Computed values

rhombohedral AlGaAsSb (space group R3m, #160) was studied in hybrid DFT (HSE06), where its calculated largest eigenvalue gap in the neighborhood of the Fermi level equals 0.471 eV and its calculated energy gap between occupied and unoccupied states equals 0.471 eV.
Within hybrid DFT (HSE06), tetragonal CdBeGe$_2$As$_4$ (space group I$\bar{4}$, #82) is found to have a calculated largest eigenvalue gap in the neighborhood of the Fermi level of 1.044 eV and a calculated energy gap between occupied and unoccupied states of 1.044 eV.
Te at the Cl position in monoclinic PdSe$_6$Cl$_2$ (space group P2$_1$/c, #14) (x_Te = 12.5%) was studied in HSE06+D3(BJ) (remark: doubtful: a hybrid seldom loses a moment, so this one has probably kept a false state from its start), where its calculated largest eigenvalue gap in the neighborhood of the Fermi level equals 1.356 eV, its calculated energy gap between occupied and unoccupied states equals 0.000 eV, its total magnetic moment per cell equals 0.000 Bohr magnetons and its maximum local spin moment equals 0.000 Bohr magnetons.
Neutral antisite Se on the S sublattice (site 3 of 3) in triclinic Mo$_3$WS$_3$Se$_5$ (space group P1, #1) (calculated in a cell of 24 atoms) was studied in r2SCAN+D3(BJ), where its calculated largest eigenvalue gap in the neighborhood of the Fermi level equals 0.994 eV and its calculated energy gap between occupied and unoccupied states equals 0.994 eV.
A neutral Al vacancy in tetragonal TaTiAlO$_6$ (space group P4$_2$nm, #102) (calculated in a cell of 36 atoms) was studied in hybrid DFT (HSE06), where its calculated largest eigenvalue gap in the neighborhood of the Fermi level equals 2.884 eV, its calculated energy gap between occupied and unoccupied states equals 0.256 eV, its total magnetic moment per cell equals 3 Bohr magnetons and its maximum local spin moment equals 0.517 Bohr magnetons.
Within hybrid DFT (HSE06), Cs at the Rb position in trigonal HfRb$_2$F$_6$ (space group P$\bar{3}$m1, #164) (substitution level 1/6) is found to have a calculated largest eigenvalue gap in the neighborhood of the Fermi level of 9.370 eV and a calculated energy gap between occupied and unoccupied states of 9.370 eV.
Within hybrid DFT (HSE06), Au at the Hg position (site 2 of 2) in trigonal HgCdTe$_2$ (space group P3m1, #156) (substitution level 1/8) is found to have a calculated largest eigenvalue gap in the neighborhood of the Fermi level of 0.422 eV and a calculated energy gap between occupied and unoccupied states of 0.000 eV.
Within hybrid DFT (HSE06), CuCoNiO4 (space group Imma) (remark: doubtful: a missing or small moment may come from starting with too little spin, or none) is found to have a calculated largest eigenvalue gap in the neighborhood of the Fermi level of 0.737 eV and a calculated energy gap between occupied and unoccupied states of 0.737 eV.
Within hybrid DFT (HSE06), Hf substituting for Sc in Sc2InAlN4 (space group Cmmm) (1 in 8) is found to have a calculated largest eigenvalue gap in the neighborhood of the Fermi level of 1.805 eV and a calculated energy gap between occupied and unoccupied states of 0.000 eV.
Within hybrid DFT (HSE06), tetragonal Al$_2$CdTe$_4$ (space group P$\bar{4}$2m, #111) is found to have a calculated largest eigenvalue gap in the neighborhood of the Fermi level of 2.212 eV and a calculated energy gap between occupied and unoccupied states of 2.212 eV.
orthorhombic Sr$_2$ZnAsBi (space group Cmc2$_1$, #36) was studied in hybrid DFT (HSE06), where its calculated largest eigenvalue gap in the neighborhood of the Fermi level equals 0.616 eV and its calculated energy gap between occupied and unoccupied states equals 0.616 eV.
Within DFT (r2SCAN), a neutral Ga vacancy (site 5 of 6) in orthorhombic AlGa$_6$P$_4$As$_3$ (space group Imm2, #44) (calculated in a cell of 28 atoms) is found to have a calculated largest eigenvalue gap in the neighborhood of the Fermi level of 1.290 eV and a calculated energy gap between occupied and unoccupied states of 0.000 eV.
Ge at the Sb position (site 1 of 2) in orthorhombic B$_5$P$_2$AsSb$_2$ (space group Imm2, #44) (substitution level 1/10) was studied in hybrid DFT (HSE06), where its calculated largest eigenvalue gap in the neighborhood of the Fermi level equals 0.924 eV and its calculated energy gap between occupied and unoccupied states equals 0.000 eV.
Se at the S position in monoclinic Cd$_3$O$_2$S (space group Cc, #9) (substitution level 1/6) was studied in RS-DDH, where its calculated largest eigenvalue gap in the neighborhood of the Fermi level equals 1.100 eV and its calculated energy gap between occupied and unoccupied states equals 1.100 eV.
Within GW (G0W0 from r2SCAN), F substituting for O (site 1 of 6) in TaNbO5 (space group C2) (1 in 30) is found to have a calculated largest eigenvalue gap in the neighborhood of the Fermi level of 3.093 eV and a calculated energy gap between occupied and unoccupied states of 1.200 eV.
A neutral Bi vacancy in orthorhombic BiAuCs$_2$ (space group Cmcm, #63) (calculated in a cell of 32 atoms) was studied in TPSSh, where its calculated largest eigenvalue gap in the neighborhood of the Fermi level equals 0.940 eV and its maximum local spin moment equals 0.028 Bohr magnetons.
A neutral O vacancy (3-fold site) in rhombohedral TaLa$_2$KO$_6$ (space group R3, #146) (calculated in a cell of 30 atoms) was studied in hybrid DFT (HSE06) (remark: doubtful: the cells may differ in a second way, such as a distortion that only some of them made, so their differences needn't come from the stated change), where its calculated largest eigenvalue gap in the neighborhood of the Fermi level equals 3.440 eV and its calculated energy gap between occupied and unoccupied states equals 0.953 eV.
Within MS-B86bl, S at the Se position (site 2 of 4) in rhombohedral Cd$_5$PbSe$_6$ (space group R3, #146) (substitution level 1/24) is found to have a calculated largest eigenvalue gap in the neighborhood of the Fermi level of 0.789 eV and a calculated energy gap between occupied and unoccupied states of 0.789 eV.
Within hybrid DFT (HSE06), Ga2PAs (space group Cm) (under +2% of biaxial strain in the (010) plane ({110} on the underlying cubic axes)) is found to have a calculated largest eigenvalue gap in the neighborhood of the Fermi level of 1.703 eV and a calculated energy gap between occupied and unoccupied states of 1.703 eV. As measured, unstrained GaP0.5As0.5 (alloy, F-43m) has a band gap of 2.05 eV.
Within hybrid DFT (HSE06), a neutral Mn vacancy in MnCrAlO4 (space group Imma) (28-atom cell) is found to have a calculated largest eigenvalue gap in the neighborhood of the Fermi level of 2.748 eV, a calculated energy gap between occupied and unoccupied states of 0.308 eV, a total magnetic moment per cell of 5 Bohr magnetons and a maximum local spin moment of 4.242 Bohr magnetons.
orthorhombic Cd$_8$S$_5$SeTe$_2$ (space group Pmm2, #25) was studied in DFT (PBEsol), where its calculated largest eigenvalue gap in the neighborhood of the Fermi level equals 0.464 eV and its calculated energy gap between occupied and unoccupied states equals 0.464 eV.
triclinic VBiSrO$_5$ (space group P$\bar{1}$, #2) was studied in DD-r2SCANH, where its calculated largest eigenvalue gap in the neighborhood of the Fermi level equals 5.178 eV and its calculated energy gap between occupied and unoccupied states equals 5.178 eV.
Within HISS, Ca2CoCuN2 (space group Pmmm, orthorhombic) is found to have a calculated largest eigenvalue gap in the neighborhood of the Fermi level of 1.732 eV, a calculated energy gap between occupied and unoccupied states of 1.732 eV and a maximum local spin moment of 1.721 Bohr magnetons.
Within hybrid DFT (HSE06), Hg at the In position in tetragonal GaInCuAgSe$_4$ (space group I$\bar{4}$, #82) (substitution level 1/4) is found to have a calculated largest eigenvalue gap in the neighborhood of the Fermi level of 0.963 eV and a calculated energy gap between occupied and unoccupied states of 0.000 eV.
Within DFT (PBEsol), orthorhombic CdBa$_2$Sb$_2$ (space group Ibam, #72) is found to have a calculated largest eigenvalue gap in the neighborhood of the Fermi level of 0.235 eV and a calculated energy gap between occupied and unoccupied states of 0.235 eV.
Within hybrid DFT (HSE06), Cl at the O position in double perovskite MoMgBa$_2$O$_6$ (substitution level 1/24) (remark: doubtful: the cells may be in different spin or electronic states, so their differences needn't come from the stated change) is found to have a calculated largest eigenvalue gap in the neighborhood of the Fermi level of 3.159 eV, a total magnetic moment per cell of 0.000 Bohr magnetons and a maximum local spin moment of 0.256 Bohr magnetons. When undoped MoMgBa2O6 (Fm-3m) is measured, the band gap is 2.7 eV (powder, diffuse reflectance).
Within DD-r2SCANH, a neutral Li vacancy (site 2 of 3) in Li5HF4 (space group R-3m) (40-atom cell) is found to have a calculated largest eigenvalue gap in the neighborhood of the Fermi level of 5.916 eV, a calculated energy gap between occupied and unoccupied states of 0.000 eV, a total magnetic moment per cell of 1 Bohr magnetons and a maximum local spin moment of 0.158 Bohr magnetons.
Within PBEsol+D3(BJ), corundum-type In$_2$S$_3$ is found to have a calculated largest eigenvalue gap in the neighborhood of the Fermi level of 0.286 eV and a calculated energy gap between occupied and unoccupied states of 0.286 eV. When In2S3 (β, I41/amd) is measured, the band gap is 2.0 eV (direct).
Sn at the vanadium position in orthorhombic VCa$_3$N$_3$ (space group Cmcm, #63) (substitution level 1/4) was studied in HISS (remark: doubtful), where its calculated largest eigenvalue gap in the neighborhood of the Fermi level equals 1.235 eV.
A neutral Sc-on-In antisite in Sc4In2AlN7 (space group C2/m) (42-atom cell) was studied in DFT (PBEsol), where its calculated largest eigenvalue gap in the neighborhood of the Fermi level equals 0.864 eV and its calculated energy gap between occupied and unoccupied states equals 0.864 eV.
Within mBEEF, Ta at the Te position in hexagonal TeO$_3$ (space group P6$_3$22, #182) (substitution level 1/12) is found to have a calculated largest eigenvalue gap in the neighborhood of the Fermi level of 0.894 eV and a calculated energy gap between occupied and unoccupied states of 0.000 eV. Experimentally, undoped TeO3 (VF3-type rhombohedral (phase I, beta-TeO3), R-3c) has a band gap of 3.25 eV (powder).
P at the Pb position (6-fold site) in minium (Pb$_3$O$_4$) (substitution level 1/12) was studied in hybrid DFT (HSE06), where its calculated largest eigenvalue gap in the neighborhood of the Fermi level equals 0.789 eV and its calculated energy gap between occupied and unoccupied states equals 0.000 eV. When undoped Pb3O4 (P42/mbc) is measured, the band gap is 2.1 eV (powder, optical).